Calculated properties

| Crystal | Symmetry | Case | Method | Remark | Result | experiment |
|---|---|---|---|---|---|---|
| ScGaO<sub>3</sub> | P6<sub>3</sub>/mmc | - | r2SCAN | - | calculated smallest valence-to-conduction band gap at the same k-point 2.713 eV | - |
| Cd<sub>3</sub>Y<sub>2</sub>O<sub>6</sub> | R3m | - | GW (G0W0 from HSE06) | - | calculated energy band gap 2.56 eV | - |
| Mo<sub>3</sub>Rh | Pm-3n | - | HSEsol | - | electronic density of states near the Fermi level (within about 0.2 eV) 0.746 states/eV per atom | - |
| TiV<sub>3</sub>C<sub>3</sub> | R3m | under biaxial strain of +1.5% in the (0001) plane | GFN1-xTB (tight binding) | - | strain-induced change in total energy 5.003 meV atom⁻¹; direction-averaged in-plane stress σ<sub>ip</sub> (positive for tension) 3.422 GPa | - |
| CsRb3Pd2H8 | P-4 | - | HLE17 | - | calculated smallest valence-to-conduction band gap at the same k-point 3.628 eV | - |
| Ti2FeNi9 | P4/mmm | - | EAM (force field) | - | G<sub>VRH</sub> 62.85 GPa; Hill-averaged Young's modulus 165.3 GPa; elastic stiffness coefficient c<sub>11</sub> 197.9 GPa; elastic stiffness coefficient c<sub>12</sub> 122.1 GPa; elastic stiffness coefficient c<sub>13</sub> 129.1 GPa; elastic stiffness coefficient c<sub>33</sub> 182.9 GPa | - |
| AgVO3 | R-3 | - | r2SCANh | - | lowest photon energy hν with α ≥ 10 μm⁻¹ 2.773 eV; reflectivity at 589 nm 25.07 %; index of refraction at 589 nm 3.006; extinction coefficient κ (λ = 589 nm) 0.000; index of refraction at 193 nm 1.710; extinction coefficient κ (λ = 193 nm) 1.383 | - |
| VW<sub>4</sub>Ge<sub>3</sub> | I4/mcm | under biaxial strain of +0.75% in the (001) plane | PBEsol | - | strain-induced change in total energy 2.380 meV atom⁻¹; direction-averaged in-plane stress σ<sub>ip</sub> (positive for tension) 3.487 GPa | - |
| Ba<sub>2</sub>PdTe | R-3m | - | HSE06 | - | formation energy -1.26 eV atom⁻¹ | - |
| dimorphite (As<sub>4</sub>S<sub>3</sub>) | - | at p = 1 GPa | N12 | - | hole effective mass (harmonic mean over directions) 1.986 m0 | - |
| Y<sub>2</sub>CoAgO<sub>6</sub> | R-3 | - | HSE06 | doubtful | largest local spin magnetic moment μ<sub>spin</sub> 0.620 μB | - |
| PbSnTe<sub>2</sub> | C2/m | - | r2SCAN | - | crystallographic density D<sub>x</sub> 7.177 g/cm3; average nearest-neighbor distance ⟨d<sub>NN</sub>⟩ 3.209 Å | - |
| SrCuO<sub>2</sub> | Cmcm | - | r2SCAN | - | V/N 14.3 Å3/atom | - |
| ScSbSTe<sub>2</sub> | Cm | - | SCAN | doubtful: it includes the strain energy of another functional's geometry | formation energy -0.44 eV atom⁻¹ | - |
| Rb<sub>2</sub>PdH<sub>6</sub> | Fm-3m | - | PBEsol | - | calculated smallest valence-to-conduction band gap at the same k-point 3.412 eV | - |
| A15 Mo3Si | Pm-3n | - | HSE06 | - | formation energy -0.34 eV atom⁻¹ | formation enthalpy = -125.2 kJ/mol (298 K, combustion calorimetry) |